Calculated properties

With PBEsol, we obtain for Au2SbTe (P-6m2) a bulk modulus B_0 of 97 GPa.
Calculations on Al₂B₃N₄As (Imm2) with r2SCAN yield a bulk modulus B_0 of 233 GPa.
Calculations on Ba₂ZnF₆ (P3̄m1) with SevenNet-0+D3(BJ) (machine-learned potential) yield a bulk modulus B_0 of 73 GPa.
With PBEsol, we obtain for TiCu₂ (P4/nmm) a bulk modulus B_0 of 150 GPa.
With PBEsol, we obtain for SnSi5 (Imm2) a bulk modulus B_0 of 82 GPa.
With PBEsol, we obtain for WRh₅ (P6̄2m) a bulk modulus B_0 of 311 GPa.
Calculations on SrCuZn₂In (Imm2) with MACE-MPA-0 (machine-learned potential) yield a bulk modulus B_0 of 47 GPa.
With PBEsol, we obtain for Li₂TiSe₃ (Imm2) a bulk modulus B_0 of 29 GPa.
With SevenNet-l3i5 (machine-learned potential), we obtain for In₂Si (I4/mcm) (remark: doubtful: it relaxed to a cell whose proportions differ from the given one's by over 8%) a bulk modulus B_0 of 54 GPa.
With MACE-MPA-0 (machine-learned potential), we obtain for Pt₄Ni₆LiAu (I4/mmm) a bulk modulus B_0 of 166 GPa.
Calculations on HfAu₃S₄ (P4̄3m) with PET-OMat-S (machine-learned potential) yield a bulk modulus B_0 of 31 GPa.
Calculations on BaCaGa (P4/nmm) with HSE06 yield a bulk modulus B_0 of 20 GPa.
Calculations on Pd₂AgSn₂ (P3̄m1) with PBEsol yield a bulk modulus B_0 of 113 GPa.
With PBEsol, we obtain for InAl₄As₄Sb (R3m) a bulk modulus B_0 of 64 GPa.
Calculations on Mg3Zn3Se5Te (P3m1) with PBEsol yield a bulk modulus B_0 of 52 GPa.
With PBEsol+D3(BJ)-ATM, we obtain for sodium hexafluorotantalate (NaTaF₆) (Fm3̄m) a bulk modulus B_0 of 25 GPa. When it is measured, the bulk modulus is 14.47 GPa (high-pressure powder diffraction).